Calculated properties

1. MoWSi4 [Cmmm]: PET-OMat-S (machine-learned potential) bulk elastic modulus 209 GPa
2. vacancy-ordered double perovskite Cs2SnI6: MACE-MPA-0 (machine-learned potential) bulk elastic modulus 9 GPa
3. Ca3Ag3As2P [P-62c]: PET-OMat-S (machine-learned potential) bulk elastic modulus 61 GPa
4. Be2Al3GaO8 [Pm]: MACE-MPA-0 (machine-learned potential) bulk elastic modulus 152 GPa
5. ordered CsBr0.5Cl0.5 [Fm-3m]: PET-OMAD-S (machine-learned potential) bulk elastic modulus 17 GPa
6. rock-salt HfN: SevenNet-0 (machine-learned potential) bulk elastic modulus 280 GPa; vs observed: bulk modulus = 306 GPa (rock salt)
7. zinc-blende BP [F-43m]: revPBE+D3 bulk elastic modulus 164 GPa; vs observed: bulk modulus = 179 GPa (cubic zinc-blende, single crystal, 300 K, single-crystal synchrotron XRD in diamond anvil cell)
8. Ta3NbN4 [C2]: DFT-PBEsol bulk elastic modulus 357 GPa
9. In3Ga2AlAs3N3 [P3m1]: PET-MAD-S 1.6 (machine-learned potential) bulk elastic modulus 89 GPa
10. VMnCrAlO6 [R3]: PET-OMat-S (machine-learned potential) bulk elastic modulus 184 GPa
11. SrTa2NbC6 [Cm]: PET-MAD-S 1.6 (machine-learned potential) bulk elastic modulus 166 GPa
12. MgZnSi2O6 [R3]: MACE-MPA-0 (machine-learned potential) bulk elastic modulus 178 GPa
13. MgCd2SeTe2 [P3m1]: PET-MAD-S 1.6 (machine-learned potential) bulk elastic modulus 40 GPa
14. Ca3CO [Pm-3m]: DFT-PBEsol bulk elastic modulus 72 GPa
15. Mo3Ag2 [C2/m]: PET-OMAD-S (machine-learned potential) bulk elastic modulus 210 GPa
16. Cd2AsI [P3m1]: DFT (LDA) bulk elastic modulus 32 GPa
17. WRu3O8 [P2/m]: PET-OMat-S (machine-learned potential) bulk elastic modulus 239 GPa
18. Bi4Te2Se [R-3m]: DFT-PBEsol bulk elastic modulus 41 GPa
19. GeSb2Se2Te2 [R3m]: rVV10 bulk elastic modulus 37 GPa
20. HfWN2 [P-6]: SevenNet-0 (machine-learned potential) bulk elastic modulus 251 GPa
21. Mg6P2SbAs [C2/m]: PET-OMAD-S (machine-learned potential) bulk elastic modulus 50 GPa
22. Al2In2GaAs2Sb3 [Pm]: PET-MAD-S 1.6 (machine-learned potential) bulk elastic modulus 52 GPa
23. MnFeNi [P3m1]: MACE-MPA-0 (machine-learned potential) bulk elastic modulus 129 GPa
24. CoCuAl2 [P4/mmm]: MACE-MPA-0 (machine-learned potential) bulk elastic modulus 157 GPa